Calculated properties

[r²SCAN] CsS [P6̄2m]: mean atomic volume = 40.3 Å³ per atom; vs lab value: CsS (Immm): volume = 43.97 Å³/atom (diffraction)